DFT results

PBEsol gives Hf3 O8 Zr1 in No. 121 a volume of 10.9 Å³/atom.
LDA gives Ba1 Ca1 Zn1 in No. 107 a volume of 31.2 Å³/atom.
r2SCAN+D3(BJ)-ATM predicts that ScAsS in P4/nmm has a volume of 17.9 Å³/atom.
HSE06 gives As4 Be1 Mg1 Si2 in No. 82 a volume of 21.0 Å³/atom.
r2SCAN gives Al6 Fe1 Si2 in No. 189 a volume of 15.1 Å³/atom.
PBEsol predicts that Ag1 Cu1 Si1 Te4 Zn1 in No. 5 has a volume of 27.5 Å³/atom.
rVV10 predicts that Hf1 Ta1 Te6 Zr1 in No. 8 has a volume of 30.2 Å³/atom.
LDA gives Bi3Se4 in R-3m a volume of 27.4 Å³/atom. Experiment gives it a volume of 29.67 Å³/atom (diffraction).
HSE06 predicts that Cs2SrCdAs2 in P-4m2 has a volume of 36.2 Å³/atom.
PBEsol predicts that Ca5Bi2O2 in P4/mmm has a volume of 23.6 Å³/atom.
PET-OMAD-S+D3(BJ) (machine-learned potential) gives Br2 Cd1 Cl2 K2 in No. 139 a volume of 29.6 Å³/atom.
SevenNet-l3i5+D3(BJ) (machine-learned potential) predicts that Au4 O4 Si1 in No. 86 (remark: doubtful: it relaxed to a cell whose proportions differ from the given one's by over 8%) has a volume of 14.4 Å³/atom.
r2SCAN gives Pd5Au3 in Cmmm a volume of 15.9 Å³/atom.
LDA gives Al3 As2 Ga1 Sb2 in No. 8 a volume of 25.2 Å³/atom.
PET-OMAD-S (machine-learned potential) gives C2 Nb1 Ta1 in No. 141 a volume of 11.0 Å³/atom.
SevenNet-0 (machine-learned potential) predicts that Ca2CuAu in Cmmm has a volume of 23.3 Å³/atom.
PBEsol predicts that Cr2AgS4 in C2/m has a volume of 17.4 Å³/atom.
PET-MAD-S 1.6+D3(BJ) (machine-learned potential) gives Ba1 Cd1 Cl1 P1 in No. 160 a volume of 28.7 Å³/atom.
SevenNet-l3i5+D3(BJ) (machine-learned potential) predicts that Cs2ClF in P4/mmm has a volume of 35.9 Å³/atom.
r2SCAN predicts that Ag4 Au4 Sn1 in No. 139 has a volume of 18.0 Å³/atom.
r2SCAN+D3(BJ) predicts that Hf6P3Se4S2 in C2/m has a volume of 21.3 Å³/atom.
HSE06 gives Pd3Cu2 in I4/mmm a volume of 13.8 Å³/atom.
r2SCAN gives Ru12 W1 in No. 204 a volume of 14.2 Å³/atom.
PET-MAD-S 1.6 (machine-learned potential) gives Y3Te2Se in I4/mmm a volume of 27.7 Å³/atom.
PET-OMat-S (machine-learned potential) predicts that TmCo2B2C in I4/mmm has a volume of 10.6 Å³/atom.
PBEsol gives Hf5 Rh4 Zn1 in No. 123 a volume of 17.0 Å³/atom.
AM05 predicts that Mg2 O6 Ti1 Zr1 in No. 146 has a volume of 10.9 Å³/atom.
HSE06 predicts that Ag1 Cu5 Sb2 Sn2 in No. 6 has a volume of 18.1 Å³/atom.
r2SCAN predicts that Ca3LaRh4Sn8 in Cm has a volume of 22.6 Å³/atom.
MEAM (force field) gives Co2 Fe3 Mn6 Ni1 in No. 8 a volume of 11.8 Å³/atom.
r2SCAN gives Pb5SnS6 in P2/m a volume of 26.3 Å³/atom.
r2SCAN gives Ba1 Co1 O6 Sr1 U1 in No. 216 a volume of 14.1 Å³/atom.